Simulation summary

At the PBE level, ReMo3S8 in Imm2, no. 44 shows an average DOS within approximately ±0.4 eV of the Fermi level of 0.238 states/eV per atom.
At the PBE+U level, Fe2TiK9F18 in P-3m1, no. 164 shows a volume of 19 Å^3/atom.
According to PET-OMat-S (machine-learned potential), Zn2Pt in Fm-3m, no. 225 has an arithmetic mean of the Voigt and Reuss shear moduli of 15.58 GPa, a Hill Young's modulus E_H of 44.34 GPa, a second-order elastic constant C11 of 114.4 GPa, a second-order elastic constant C12 of 86.80 GPa and a second-order elastic constant C44 of 16.88 GPa.
At the PBE level, rutile-type ZnF2 (+2.4% equibiaxial strain in (001)) shows a lowest q = 0 optical phonon frequency ν_opt (minus sign if imaginary) of 84.41 cm⁻¹.
At the PBEsol level, CoNiSi2 in P21 (-3.6% uniaxial strain along [100]) shows a lattice parameter along the a axis of 4.255 Å, a length of lattice vector b of 4.472 Å, a unit-cell parameter c of 4.478 Å, a crystal density of 6.774 g/cc, an average nearest-neighbor distance of 2.285 Å and a d_min(Ni–first shell) of 2.287 Å.
According to PBEsol, VAlN2H in P-6m2, no. 187 (-1% equibiaxial strain in (0001)) has an average DOS within approximately ±0.2 eV of the Fermi level of 0.256 states/eV per atom, a spin polarisation in the vicinity of the Fermi level of -36.26 %, a highest spin moment of any atom of 0.627 μB, an elastic strain energy of 2.773 meV/atom and an average in-plane stress (σ_xx + σ_yy)/2 (tensile > 0) of -4.904 GPa.
At the GFN1-xTB (tight binding) level, ordered Si0.125Ge0.875 in P-43m, no. 215 (-2% equibiaxial strain in (110)) shows a lowest q = 0 optical phonon frequency ν_opt (minus sign if imaginary) of 53.55 cm⁻¹.
At the SevenNet-0 (machine-learned potential) level, SnGeSi10 in Cm, no. 8 ((001) in-plane biaxial strain of +2.4%, no out-of-plane cell relaxation) shows an elastic strain energy of 13.37 meV/atom and an average in-plane stress (σ_xx + σ_yy)/2 (tensile > 0) of 3.893 GPa.
According to HSEsol, a sheet of SiSSe has a computed minimum direct energy gap of 2.160 eV.
According to PBE+D3(BJ), Ga3InSe2S2 in P3m1, no. 156 (under uniaxial strain of +1.5% in the [1-100] direction) has an elastic strain energy of 1.363 meV/atom and a uniaxial stress (tension positive) of 1.202 GPa.
At the PBE level, TaSbO5 in Pm, no. 6 shows an average distance from the Sb site to its 6 nearest neighbors of 1.998 Å.
At the SevenNet-0 (machine-learned potential) level, Pb2AuGe2 in Aea2, no. 41 shows a volume of 25 Å^3/atom.
At the r2SCAN level, AlTi3N4 in R-3m, no. 166 shows a second-order elastic constant C33 of 566.6 GPa, a second-order elastic constant C44 of 197.5 GPa, a Hill-averaged Poisson ratio of 0.218, a polycrystalline longitudinal sound velocity of 10.40 km/s, a polycrystalline transverse sound velocity of 6.250 km/s and a Θ_D (elastic) of 981.7 K.
According to AM05, hcp Co has an average DOS within approximately ±0.2 eV of the Fermi level of 0.851 states/eV per atom, a spin polarisation in the vicinity of the Fermi level of -62.40 %, an arithmetic mean of the Voigt and Reuss shear moduli of 123.1 GPa, a Hill Young's modulus E_H of 316.4 GPa, a second-order elastic constant C11 of 416.3 GPa and a second-order elastic constant C12 of 192.1 GPa. In experiments on it, the shear modulus is 76.8 GPa (single crystal, Voigt-Reuss average of measured single-crystal constants), the Young's modulus is 207 GPa (hcp, average), the C11 is 307 GPa (hcp, 298 K) and the C12 is 159 GPa (ε, hcp, single crystal).
According to PBE, ordered In0.5Ga0.5Sb in P3m1, no. 156 (under uniaxial strain of -1% in the [1-100] direction) has a lattice parameter along the a axis of 4.501 Å, a unit-cell parameter c of 7.490 Å, a crystal density of 5.372 g/cc, an average nearest-neighbor distance of 2.738 Å, a d_min(In–first shell) of 2.814 Å and a longest In–X distance (X = first-shell neighbor) of 2.872 Å.
According to PBEsol, GaBiO3 in R3c, no. 161 (-0.75% equibiaxial strain in (0001)) has an ε_⊥ (normal to the (0001) plane) of 0.487 %.
At the AM05 level, CSi2 in C2/m, no. 12 shows an average DOS within approximately ±0.4 eV of the Fermi level of 0.292 states/eV per atom.
According to PBE, FeCoPdCu in Pmmm (+3% biaxial strain in the (001) plane) has a net magnetic moment μ of 1.3 μB/atom.
At the WC level, BiZrBaNaO6 in F-43m, no. 216 (+1% equibiaxial strain in (001)) shows a computed minimum direct energy gap of 1.302 eV.
According to PBEsol, PbBaO3 in Pm-3m, no. 221 (fixed BaMoO3 cell) has a computed band gap of 0.0 eV.
At the PBEsol+D3(BJ) level, SnGeSi2O8 in P3, no. 143 (remark: doubtful) shows a m_h* (harmonic average over directions) of 2.427 m₀.
According to PBEsol, Si2COS in Cc, no. 9 (under uniaxial strain of -1.6% in the [010] direction) has a longest O–X distance (X = first-shell neighbor) of 1.664 Å and an average Poisson strain of 0.158 %.
At the r²SCAN+D3(BJ)-ATM level, Li4AsH in I41/a (-1.5% uniaxial strain along [001]) shows a lowest q = 0 optical phonon frequency ν_opt (minus sign if imaginary) of 88.19 cm⁻¹, an ε_∞ (isotropic average) of 6.150 and a n_∞ (orientational average) of 2.480.
At the Tersoff (force field) level, ordered Ge0.4375Si0.5625 in Pm, no. 6 (+2.4% equibiaxial strain in (010)) shows an elastic strain energy of 13.90 meV/atom and an average in-plane stress (σ_xx + σ_yy)/2 (tensile > 0) of 4.222 GPa.